Computed values

CdSb$_{2}$ (cadmium antimonide) in P4$_{3}$2$_{1}$2
functional: r²SCAN
lowest Γ-point phonon frequency excluding acoustic modes (imaginary reported as negative): 22.08 cm-1

MgTl intermetallic in Pm$\bar{3}$m, using the LiTl cell parameters
functional: LDA (VWN)
DOS within ~0.2 eV of E$_{F}$: 0.304 states/eV per atom
Fermi-surface average of v$_{F}$: 16.48 10⁵ m/s

Pb3 S2 Se2 Zn1 in R3m
functional: HSE06
calculated minimum direct energy gap: 0.780 eV

ZnSe (zinc selenide), shear strain of +3.38% between the [110] and [001] directions
functional: sX-LDA
calculated band gap: 2.18 eV
expt.: unstrained ZnSe (F-43m): band gap 2.7 eV (bulk)

AgGaTe$_{2}$ (silver gallium telluride) in I$\bar{4}$2d
functional: HSE06
cell volume per atom: 30.8 Å³ per atom
expt.: volume 29.51 Å³/atom (diffraction)

ZrNb2Mn in Immm
functional: HSE06
calculated band gap: 0.00 eV

Pt10InGa in C2/m
functional: GGA-PBEsol
DOS within ~0.4 eV of E$_{F}$: 0.826 states/eV per atom
shear modulus (VRH average): 66.36 GPa
polycrystalline Young's modulus (Hill): 183.0 GPa
largest normal-mode wavenumber at the simulation cell's Brillouin-zone center: 202.8 cm-1
energy of mixing ΔE$_{mix}$ (reference states: Pt$_{5}$In and Pt$_{5}$Ga, both in space group Cmmm): 7.267 meV atom⁻¹
VRH Poisson's ratio: 0.379

LiZrRuAs (lithium zirconium ruthenium arsenide) in F$\bar{4}$3m
functional: LDA (VWN)
effective mass of electrons: 0.30 m0

Ca$_{2}$ZnO$_{3}$ (calcium zinc oxide) in Immm
functional: GGA-PBEsol
remark: without LO-TO splitting
highest phonon wavenumber at q = 0 (without LO–TO splitting): 685 cm-1

S3 Se2 Sn6 Te1 in Cm
functional: BLYP
remark: doubtful: it relaxed to a cell whose proportions differ from the given one's by over 8%
m$_{h}$* (harmonic average over directions): 0.444 m0
energy of mixing ΔE$_{mix}$ (reference states: Sn$_{2}$STe and Sn$_{2}$SSe, both in space group Cm): 3.130 meV atom⁻¹

Ti$_{3}$V$_{3}$Al$_{2}$C$_{4}$ (titanium vanadium aluminum carbide) in P$\bar{3}$m1
functional: r²SCAN
ρ: 4.688 g cm⁻³
average nearest-neighbor distance ⟨d$_{NN}$⟩: 2.169 Å
lattice constant a: 2.994 Å
c-axis length: 18.18 Å
V-site bond distance averaged over the first neighbor shell: 2.059 Å

Ca2Sn3O8 in C2/m, -1% uniaxial strain along [010]
functional: r²SCAN
remark: without LO-TO splitting
highest phonon wavenumber at q = 0 (without LO–TO splitting): 632 cm-1

Ga2 Na2 O1 Se3 in C2
functional: MACE-MPA-0+D3(BJ) (machine-learned potential)
E$_{form}$: -1.15 eV atom⁻¹

Ti$_{6}$RuAlC$_{4}$ (titanium ruthenium aluminum carbide) in P$\bar{6}$m2
functional: LDA
DOS within ~0.4 eV of E$_{F}$: 0.405 states/eV per atom

TaAu3 in P-6m2
functional: LDA
DOS within ~0.2 eV of E$_{F}$: 0.459 states/eV per atom
Fermi-surface average of v$_{F}$: 5.967 10⁵ m/s

L12 ZrAl$_{3}$ in Pm$\bar{3}$m, at p = 3 GPa
functional: LDA
lowest Γ-point phonon frequency excluding acoustic modes (imaginary reported as negative): 225.3 cm-1

ZrWSn$_{2}$S$_{8}$ (zirconium tungsten tin sulfide) in C2/m
functional: PET-MAD-S 1.6 (machine-learned potential)
shear modulus (VRH average): 24.81 GPa
polycrystalline Young's modulus (Hill): 61.14 GPa
VRH Poisson's ratio: 0.232
longitudinal wave velocity of the polycrystalline aggregate: 3.962 km s⁻¹
transverse sound velocity v$_{t}$ of the polycrystalline aggregate: 2.340 km s⁻¹
Debye temperature derived from elastic moduli: 269.5 K

LaYCu$_{2}$Se$_{4}$ (lanthanum yttrium copper selenide) in P$\bar{3}$m1
functional: GGA-PBEsol
m$_{h}$* (harmonic average over directions): 0.564 m0
C$_{11}$: 54.77 GPa
C$_{12}$: 28.09 GPa
C$_{13}$: 45.49 GPa
C$_{33}$: 131.8 GPa

NiAl$_{2}$ intermetallic in Cmcm
functional: HSE12s
calculated band gap: 0.00 eV

PbO$_{2}$ (lead oxide) in I4$_{1}$/amd
functional: r²SCAN
remark: without LO-TO splitting
highest phonon wavenumber at q = 0 (without LO–TO splitting): 625 cm-1
expt.: PbO2 (P42/mnm): highest zone-centre phonon 653 cm⁻¹ (Raman)

InGaY4N6 in Cm
functional: GGA-PBEsol
calculated band gap: 1.07 eV

Pt$_{10}$InSn intermetallic in C2/m
functional: PET-MAD-S 1.6 (machine-learned potential)
E$_{form}$: -0.23 eV atom⁻¹

AgCd$_{2}$AlTe$_{4}$ (silver cadmium aluminum telluride) in I$\bar{4}$2m, at p = 3 GPa
functional: GGA-PBEsol
lowest Γ-point phonon frequency excluding acoustic modes (imaginary reported as negative): 22.16 cm-1

RuGa$_{2}$ intermetallic in Fddd, at p = 3 GPa
functional: PBEsol+DMFT
largest local d moment surviving at long times in the paramagnet: 0.000 μB
largest instantaneous d-shell magnetic moment: 1.456 μB